Boltzmann equation in the hybrid HSE06 run on trigonal AlAuBe2O4 (P-3m1, #164), temperature: 300 finished: HSE06-BTE ⟨κl⟩ at 300 K = 52.63 W m-1 K-1, HSE06 lattice thermal conductivity along the least conductive direction at 300 K = 19.74 W m-1 K-1, κL,max/κL,min (HSE06, 300 K) = 3.5, average frequency-normalised phonon broadening at 300 K at the HSE06 level = 0.6 %, coherence fraction κC/κL at 300 K (HSE06, BTE) = 1.00 %
r2SCAN+rVV10 run on trigonal Mg2CuSe6 (P-3, #147) finished: shear modulus = 26 GPa, elastic modulus (E) = 69 GPa
DFT (r2SCAN) run on cubic TaAlBa2O6 (Fm-3m, #225) finished: ε∞ (r2SCAN) = 4.31
DFT (r2SCAN) run on orthorhombic RhRu2LaB2 (Pmma, #51) finished: bulk modulus = 218 GPa
DFT (r2SCAN) run on tetragonal HfSc4N5 (I4/m, #87) finished: formation energy per atom = -2.20 eV per atom
hybrid DFT (HSE06) run on monoclinic Mg2AsI6Br (C2/m, #12) finished: cell volume per atom = 39.5 Å³/atom
DFT (r2SCAN) run on orthorhombic BeGeN2(010) slab (Pmc2_1, #26) finished: E_vac − E_VBM = 6.44 eV
DFT (r2SCAN) run on tetragonal PtI2 (I4/mmm, #139) finished: net magnetic moment μ = 0.00 μB per atom
DFT (r2SCAN) run on orthorhombic Na5C4S2 (Cmcm, #63), no spin finished: density ρ = 1.97 g/cm³, E_coh = 4.45 eV per atom, DOS at EF = 0.129 per eV per atom
r2SCAN+rVV10 run on tetragonal Nb2TiSb (P4_2/mmc, #131) finished: shear modulus = 46 GPa, elastic modulus (E) = 127 GPa
DFT (r2SCAN) run on cubic Mg3P2 finished: cell volume per atom = 21.7 Å³/atom [experiment: volume 21.65 Å³/atom (diffraction)]
DFT (r2SCAN) run on MgOs2O6 (P42/mnm) finished: shear modulus = 92 GPa, elastic modulus (E) = 241 GPa
DFT (r2SCAN) run on TaGeSi (I4mm), (101) surface finished: surface energy σ = 1.95 J m⁻²
r2SCAN+U run on double perovskite CuSr2TeO6 finished: cell volume per atom = 12.6 Å³/atom [experiment: volume 12.49 Å³/atom (diffraction)]
hybrid DFT (HSE06) run on orthorhombic ZnPbO2 (Pnma, #62) finished: net magnetic moment μ = 0.00 μB per atom
r2SCANh run on Cd8ZrTi7O24 (R3) finished: formation energy per atom = -2.56 eV per atom
G0W0@r2SCAN (with r2SCAN's spin-orbit coupling added) run on rhombohedral CdPb2GeTe4 (R-3m, #166) finished: computed lowest direct energy gap at the G0W0 level including spin–orbit interaction = 0.75 eV, computed G0W0+SOC direct–fundamental gap difference = 0.26 eV
hybrid DFT (HSE06) run on triclinic NiBiO3, temperature: 300 finished: 4ph share of the total scattering rate of heat-carrying phonons at 300 K (HSE06 phonon BTE) = 15.8 %, cutoff MFP giving half of the total lattice thermal conductivity at 300 K by the BTE with the HSE06 hybrid functional = 25.3 nm
r2SCAN+rVV10 run on monoclinic SOF2(102) slab (P2_1/c, #14) finished: surface energy σ = 0.13 J m⁻²
r2SCAN+rVV10 run on tetragonal YTlSe4 (I4/mcm, #140) finished: bulk modulus = 46 GPa
DFT (r2SCAN) run on tetragonal ThZn3Ag2Te2O12 (I4_1/acd, #142) finished: bulk modulus = 120 GPa
r2SCAN+U run on monoclinic Cu2BiO4 (P2/m, #10) finished: computed smallest direct gap = 0.19 eV
r2SCANh run on monoclinic NbTaBaO6 (P2/m, #10) (remark: without LO-TO splitting) finished: highest-frequency Γ mode without LO–TO splitting = 850 cm-1
DFT (r2SCAN) run on HfNbC2 (R-3m) finished: transport spin polarisation Pt (negative for minority spin) = 0.00 %, lowest intraband plasma frequency over all polarization directions = 5.75 eV, largest plasma energy ħω_p along any direction = 6.03 eV, ρ × λ = 10.6 10⁻¹⁶ Ω m², best-axis ρλ product = 9.8 10⁻¹⁶ Ω m², worst-axis ρλ product = 11.0 10⁻¹⁶ Ω m²